DFT results

Calculations on LaYSc2Au4Ga4 [C2/m] with GGA-PBEsol yield a formation energy of -0.82 eV/atom. Calculations on MoPdGa [P-6m2] with GGA-PBEsol yield a formation energy of -0.12 eV/atom. With r2SCAN meta-GGA, we obtain for HfNi4Au [F-43m] a formation energy of -0.43 eV/atom. Measurements on YAl3 (P63/mmc) find a formation enthalpy of -0.481 eV per atom (give or take 0.019, at 298 K, by high-temperature Calvet calorimetry). Calculations on L12 YAl3 with r2SCAN meta-GGA yield a formation energy of -0.45 eV/atom. With r2SCAN meta-GGA, we obtain for RaS2 [C2/c] a formation energy of -1.61 eV/atom. Calculations on SnPbSSe [Cm] with MACE-MPA-0 (machine-learned potential) yield a formation energy of -0.49 eV/atom. Calculations on Ga2AlAsSb2 [Imm2] with HSE06 hybrid DFT yield a formation energy of -0.34 eV/atom. With GGA-PBEsol, we obtain for Ni4AuAl3 [P4/mmm] a formation energy of -0.51 eV/atom. With r2SCAN meta-GGA, we obtain for MgAg2GeO4 [I-4] a formation energy of -1.48 eV/atom. Calculations on TiRh2Al3 [P4/mmm] with OFR2 yield a formation energy of -0.84 eV/atom. Calculations on ordered In0.2Ga0.8As0.2Sb0.8 [R3m] with AM05 (remark: doubtful: it includes the strain energy of another functional's geometry) yield a formation energy of -0.13 eV/atom. With GGA-PBEsol, we obtain for Cu2ZnGeTe3Se [P1] a formation energy of -0.18 eV/atom. Calculations on AlTaO4 [P2/c] with r2SCAN meta-GGA yield a formation energy of -3.20 eV/atom. With r2SCAN+SOC, we obtain for HfRhPtZn [I-4m2] a formation energy of -0.93 eV/atom. With r2SCAN meta-GGA, we obtain for LiMgBi [R-3m] a formation energy of -0.54 eV/atom. With r2SCAN meta-GGA, we obtain for HfZr2O6 [Cm] a formation energy of -3.65 eV/atom. Calculations on CsAgO2 [Pmmm] with DFT-LDA yield a formation energy of -0.90 eV/atom. Calculations on MgY3O [Pm-3m] with MACE-MPA-0 (machine-learned potential) yield a formation energy of -1.26 eV/atom. With rMS-RPBEl, we obtain for Ti2HfC3 [Immm] a formation energy of -0.90 eV/atom. Experimentally, SrCO3 (strontianite, Pnma) has a formation enthalpy of -1218.7 kJ/mol (298.15 K). Calculations on post-aragonite SrCO3 [Pmmn] with HSE06 hybrid DFT yield a formation energy of -2.28 eV/atom. Calculations on Sc4SiSeS2 [P2/m] with rSCAN (remark: doubtful: it includes the strain energy of another functional's geometry) yield a formation energy of -1.75 eV/atom. Calculations on Ge7Si [R3m] with DFT-LDA yield a formation energy of 0.01 eV/atom. Calculations on ZnSnAsSb [Cc] with PET-MAD-S 1.6 (machine-learned potential) yield a formation energy of -0.17 eV/atom. In the lab, CsCdCl3 (6-layer polytype, P63/mmc) shows a formation enthalpy of -873 kJ/mol (powder, 298.1 K, solution calorimetry). Calculations on cubic CsCdCl3 [Pm-3m] with DFT-LDA yield a formation energy of -1.69 eV/atom. Calculations on ordered Mg0.8Zn0.2S0.4Te0.2Se0.4 [Cm] with GGA-PBEsol yield a formation energy of -1.08 eV/atom. With vdW-DF-C09, we obtain for AlInGa4P4Sb2 [P1] a formation energy of -0.25 eV/atom. With vdW-DF2, we obtain for KHBr2 [R-3m] (remark: doubtful: it relaxed to a cell whose proportions differ from the given one's by over 8%) a formation energy of -1.25 eV/atom. With RPA@r2SCAN, we obtain for NbWPt2 [Pmmm] a formation energy of -0.44 eV/atom. With r2SCAN meta-GGA, we obtain for InGaSe3 [Cc] a formation energy of -0.69 eV/atom. With PET-OMAD-S (machine-learned potential), we obtain for RbNa2YCl6 [R3] a formation energy of -2.08 eV/atom. Calculations on Rb2TeO2F4 [C2/m] with r2SCAN+D4 yield a formation energy of -2.27 eV/atom. When Co2Si (Co2Si type, orthorhombic, Pnma) is measured, the formation enthalpy is -27.6 kcal/mol. With GGA-PBEsol, we obtain for Co2Si [Fm-3m] a formation energy of -0.23 eV/atom.